Calculated properties

1. LuVO4 (C2/c), Fe substituting for V, 1 in 4: HSE06 calculated largest energy gap near the Fermi level 2.185 eV, calculated E_LUMO − E_HOMO 2.185 eV, net magnetic moment of the simulation cell (spin only) 3 μB, largest on-site spin moment 2.416 μB; vs experiment: undoped LuVO4 (I41/amd): band gap = 3.76 eV (optical absorption)
2. CaOF (C2/m), Cl substituting for O, 1 in 8: B3LYP calculated largest energy gap near the Fermi level 3.372 eV, calculated E_LUMO − E_HOMO 3.372 eV, net magnetic moment of the simulation cell (spin only) 1 μB, largest on-site spin moment 0.661 μB
3. InAl5As3Sb3 (P3m1): r2SCAN calculated largest energy gap near the Fermi level 0.231 eV, calculated E_LUMO − E_HOMO 0.231 eV
4. MgZnSe₂ (Cm), neutral Oᵢ center, 24-atom cell: AM05 calculated largest energy gap near the Fermi level 1.956 eV, calculated E_LUMO − E_HOMO 1.956 eV
5. cubic monocalcium silicate perovskite: B1WC calculated largest energy gap near the Fermi level 5.643 eV, calculated E_LUMO − E_HOMO 5.643 eV
6. Ga₂Al₃As₅ (Cm), neutral Ga_As center (site 2 of 5), 30-atom cell: HSE06 calculated largest energy gap near the Fermi level 1.299 eV, calculated E_LUMO − E_HOMO 0.000 eV
7. Y2ScAlN4 (I-4), O substituting for N, 25% O: HSE06 calculated largest energy gap near the Fermi level 1.576 eV, calculated E_LUMO − E_HOMO 0.029 eV, net magnetic moment of the simulation cell (spin only) 1 μB, largest on-site spin moment 0.104 μB
8. HgZn₃S₃Te (P3m1), Se_Te center, 1 in 4: HLE17 calculated largest energy gap near the Fermi level 0.800 eV, calculated E_LUMO − E_HOMO 0.800 eV
9. MnB₂GeO₆ (R3̄), neutral V_Mn center, 40-atom cell: LDA calculated largest energy gap near the Fermi level 1.208 eV, calculated E_LUMO − E_HOMO 0.000 eV
10. Na2PbI4 (Cmmm), Sn substituting for Pb, 1 in 4: LDA calculated largest energy gap near the Fermi level 2.434 eV, calculated E_LUMO − E_HOMO 2.434 eV
11. Cd6ZnS2Se5 (R3m): HSE06 calculated largest energy gap near the Fermi level 1.589 eV, calculated E_LUMO − E_HOMO 1.589 eV
12. Pb₃SSeTe (P2₁/m): PBEsol calculated largest energy gap near the Fermi level 0.609 eV, calculated E_LUMO − E_HOMO 0.609 eV
13. CsBC₄N₄ (C2/c), neutral V_B center, 40-atom cell: DD-r2SCANH calculated largest energy gap near the Fermi level 5.418 eV, calculated E_LUMO − E_HOMO 3.318 eV, net magnetic moment of the simulation cell (spin only) 1 μB, largest on-site spin moment 0.176 μB
14. Ag₂MnGeS₄ (I4̄): HSE06 calculated largest energy gap near the Fermi level 2.319 eV, calculated E_LUMO − E_HOMO 2.319 eV, largest on-site spin moment 4.416 μB
15. Ga₃Al₄As₂Sb₅ (P1), Ge_Al center (site 3 of 4), 1 in 8: HSE06 calculated largest energy gap near the Fermi level 0.860 eV, calculated E_LUMO − E_HOMO 0.000 eV
16. h-tungstia (P6₃/mcm): rVV10 calculated largest energy gap near the Fermi level 1.241 eV, calculated E_LUMO − E_HOMO 1.241 eV; vs experiment: WO3 (P21/c): band gap = 2.7 eV (n-type)
17. CsNiCl3-type cesium cadmium tribromide, Zn_Cd center, 1 in 12: HSE06 calculated largest energy gap near the Fermi level 4.183 eV, calculated E_LUMO − E_HOMO 4.183 eV; vs experiment: undoped CsCdBr3 (P63/mmc): optical gap = 4.1 eV (experimental value quoted from earlier work)
18. Cs2MoOBr5 (I4mm), F substituting for O, 1 in 4: HSE06 (remark: doubtful) calculated largest energy gap near the Fermi level 1.711 eV
19. Mg₂Cd₃Se₅ (I4̄m2), Bi_Se center (site 1 of 3), 1 in 25: HSE06 calculated largest energy gap near the Fermi level 1.124 eV, calculated E_LUMO − E_HOMO 0.000 eV, net magnetic moment of the simulation cell (spin only) 1 μB, largest on-site spin moment 0.307 μB
20. MgAg₂InF₇ (Imma), Ti_In center, 1 in 4: HSE06 calculated largest energy gap near the Fermi level 2.543 eV, calculated E_LUMO − E_HOMO 0.922 eV, net magnetic moment of the simulation cell (spin only) 1 μB, largest on-site spin moment 0.772 μB
21. Ga4Al3P3As4 (Imm2), neutral Al vacancy (site 3 of 3), 28-atom cell: PBEsol calculated largest energy gap near the Fermi level 1.004 eV, calculated E_LUMO − E_HOMO 0.000 eV
22. WSe₂ (tungsten(IV) selenide) (P6̄m2), Mo_W center (site 1 of 3), 1 in 12: PBEsol calculated largest energy gap near the Fermi level 1.008 eV, calculated E_LUMO − E_HOMO 1.008 eV; vs experiment: WSe2 (P-6m2): optical gap = 1.46 eV (film, 3 layers, photoluminescence)
23. orthorhombic silicon(IV) sulfide (Ibam), Pb_Si center, 25% Pb: TM (remark: doubtful) calculated largest energy gap near the Fermi level 1.589 eV
24. TlMnAlF₆ (P312), Cl_F center, 1 in 18: HSE06 calculated largest energy gap near the Fermi level 5.184 eV, calculated E_LUMO − E_HOMO 5.184 eV, net magnetic moment of the simulation cell (spin only) 15 μB, largest on-site spin moment 4.465 μB